Calculated properties

1. orthorhombic Bi₂Dy [Cmce]: r2SCAN meta-GGA volume per atom 30.2 Å³/atom
2. orthorhombic ScSi₂ [Cmcm]: r2SCAN meta-GGA volume per atom 16.8 Å³/atom; vs experiment: ScSi2 (P6/mmm): volume 15.02 Å³/atom (diffraction)
3. PbMnO3 [Fd-3m]: r2SCAN meta-GGA volume per atom 12.3 Å³/atom
4. BeFeGaO4 [P21/m]: r2SCAN+U volume per atom 11.5 Å³/atom
5. monoclinic V₄AsCl₅ [C2/m]: r2SCAN meta-GGA volume per atom 20.6 Å³/atom
6. triclinic K₂S₂O₇ [P1]: r2SCAN meta-GGA volume per atom 16.2 Å³/atom; vs experiment: K2S2O7 (C2/c): volume 14.95 Å³/atom (diffraction)
7. trigonal SnGa₂Se₃ [P3m1]: r2SCAN+rVV10 volume per atom 27.0 Å³/atom
8. monoclinic GeNH₃Br₂ [P2₁/m]: r2SCAN+D4 volume per atom 18.4 Å³/atom
9. monoclinic LiCsF₂ [C2/c]: r2SCAN meta-GGA volume per atom 17.7 Å³/atom; vs experiment: volume 17.88 Å³/atom (diffraction)
10. hexagonal PbCoZr [P6̄2m]: r2SCAN meta-GGA volume per atom 18.5 Å³/atom
11. tetragonal SnRh₄Ta₃ [P4/mmm]: DFT (PBE) volume per atom 16.1 Å³/atom
12. rhombohedral AgSr₂O₂Br [R3̄m]: r2SCAN+rVV10 volume per atom 22.8 Å³/atom
13. tetragonal Ni₃Ac₄O₉ [I4mm]: r2SCAN meta-GGA volume per atom 13.9 Å³/atom
14. monoclinic Fe₃NiO₅F [P2₁]: r2SCAN+U volume per atom 10.2 Å³/atom
15. cubic Pd₃FeB [Pm3̄m]: r2SCAN meta-GGA volume per atom 14.0 Å³/atom
16. trigonal V₂YNa₃O₈ [P3̄m1]: r2SCAN+rVV10 volume per atom 14.3 Å³/atom
17. monoclinic AlF₃ [C2/c]: HSE06 hybrid DFT volume per atom 11.1 Å³/atom; vs experiment: AlF3 (R-3c): volume 10.90 Å³/atom (diffraction)
18. β-pyrochlore Os₂CsO₆: r2SCAN meta-GGA volume per atom 14.6 Å³/atom
19. tetragonal CuBa₂TeO₆ [I4/mmm]: r2SCAN meta-GGA volume per atom 13.6 Å³/atom; vs experiment: CuBa2TeO6 (I4/m): volume 13.50 Å³/atom (diffraction)
20. KTi3Cl6 [P-31m]: r2SCAN+rVV10 volume per atom 24.4 Å³/atom
21. PNH3I3 [Cm]: optB86b-vdW volume per atom 22.2 Å³/atom
22. rhombohedral AlLiRb₂F₆ [R3]: r2SCAN meta-GGA volume per atom 16.4 Å³/atom
23. orthorhombic Cs₂Te [Pnma]: r2SCAN+rVV10 volume per atom 48.6 Å³/atom
24. cubic Sn₂Ni₃S₂ [I2₁3]: r2SCAN meta-GGA volume per atom 16.9 Å³/atom; vs experiment: Sn2Ni3S2 (R-3m): volume 16.25 Å³/atom (diffraction)
25. Hf2Ti3S2 [C2/m]: r2SCAN meta-GGA volume per atom 16.5 Å³/atom
26. LuCo5P3 [Pnma]: r2SCAN meta-GGA volume per atom 11.8 Å³/atom
27. hexagonal BeZrSi [P6₃/mmc]: DFT (PBE) volume per atom 14.6 Å³/atom
28. Na2Ba2V3F12 [R3]: r2SCAN+U volume per atom 15.9 Å³/atom
29. Co2Si [Pnma]: DFT (PBEsol) volume per atom 10.2 Å³/atom; vs experiment: volume 10.89 Å³/atom (diffraction)
30. trigonal CrAlSbO₆ [P3̄1c]: DFT (PBE) volume per atom 10.1 Å³/atom
31. Gd3Rh2IrSn3 [P-62m]: r2SCAN meta-GGA volume per atom 21.4 Å³/atom
32. orthorhombic Cr₂BiAgO₆ [Imm2]: r2SCAN meta-GGA volume per atom 10.8 Å³/atom